Calculated properties

We ran r2SCAN+rVV10 on Y₃ThN₄ [R3̄m, #166] and found that its volume is 15.2 A^3/atom.
When ScWN [P4/nmm, #129] is calculated with r²SCAN, the volume is 13.3 A^3/atom.
When ZrZnAlGe [Pmmm, #47] is calculated with r²SCAN, the volume is 16.9 A^3/atom.
When Co₉Ti₃Si₁₆B₂O₅₀ [Cm, #8] is calculated with r2SCAN+U+rVV10, the volume is 12.9 A^3/atom.
When Mn5Sc3Ti4O16 [Pm] is calculated with r²SCAN, the volume is 11.7 A^3/atom.
When RhB [P6̄m2, #187] is calculated with r²SCAN, the volume is 10.4 A^3/atom.
We ran HSE06 on Tl₂Ca₁₁Ge₁₇O₄₈ [P1, #1] and found that its volume is 11.8 A^3/atom.
When Co4CuGa9Ge2 [P2] is calculated with rev-vdW-DF2, the volume is 15.4 A^3/atom.
When PoO(TeO₃) [P2₁2₁2₁, #19] is calculated with r2SCAN+rVV10, the volume is 15.1 A^3/atom.
When Ti₇AlBi₂O₂ [I4/mmm, #139] is calculated with r²SCAN, the volume is 16.5 A^3/atom.
We ran r²SCAN on Mg2SiO4 [Fd-3m] and found that its volume is 9.3 A^3/atom. In experiments on it, the volume is 9.36 Å³/atom (diffraction).
We ran r²SCAN on LuCoC₂ [Amm2, #38] and found that its volume is 11.3 A^3/atom.
We ran r2SCAN+rVV10 on HfTa₂Bi [P4/nmm, #129] and found that its volume is 22.1 A^3/atom.
When SnV₂O₇ [P2₁, #4] is calculated with r²SCAN, the volume is 16.3 A^3/atom.
When Al(SO₄)F [P1̄, #2] is calculated with r²SCAN, the volume is 10.8 A^3/atom.
When Ni2B [Fddd] is calculated with r²SCAN, the volume is 8.5 A^3/atom. Experimentally, Ni2B (I4/mcm) has a volume of 8.82 Å³/atom (diffraction).
We ran r²SCAN on ZnGeTeO₆ [P312, #149] and found that its volume is 10.8 A^3/atom.
We ran r²SCAN on CaY4Sb4Te [P63mc] and found that its volume is 30.6 A^3/atom.
When HgCdNb₂O₇ [Ima2, #46] is calculated with r²SCAN, the volume is 13.0 A^3/atom.
We ran HSE06 on K₃TaNb₂O₉ [P3m1, #156] and found that its volume is 12.8 A^3/atom.
When Be₄PoSe₃ [Pmm2, #25] is calculated with r2SCAN+rVV10, the volume is 18.9 A^3/atom.
We ran r²SCAN on ordered Ga₁.₅Al₀.₅O₃ [R3, #146] and found that its volume is 9.3 A^3/atom.
When Sr₁₆Ge₃As₂Te₇ [P1, #1] is calculated with r2SCAN+rVV10, the volume is 33.3 A^3/atom.
When BaGeN₂ [C2/c, #15] is calculated with r²SCAN, the volume is 18.6 A^3/atom.
When GaTi36O18 [P-3m1] is calculated with r²SCAN, the volume is 12.2 A^3/atom.
We ran r²SCAN on WNi₃P₁₂ [R3̄, #148] and found that its volume is 15.6 A^3/atom.
We ran r2SCAN+D4 on Ra₂PO₂N₂H [P2₁2₁2₁, #19] and found that its volume is 15.7 A^3/atom.
We ran r²SCAN on CoPd [Cmcm, #63] and found that its volume is 13.1 A^3/atom.
We ran r²SCAN on CuP₁₅ [P2₁/c, #14] (no spin) and found that its volume is 22.1 A^3/atom.
We ran r²SCAN on Cs2Nb3Se6 [P63/mcm] and found that its volume is 27.0 A^3/atom.
We ran r²SCAN on CuCo₂PtTe₆ [P3̄1m, #162] and found that its volume is 22.2 A^3/atom.
We ran r2SCAN+rVV10 on NaCaSnON [P6₃mc, #186] and found that its volume is 16.1 A^3/atom.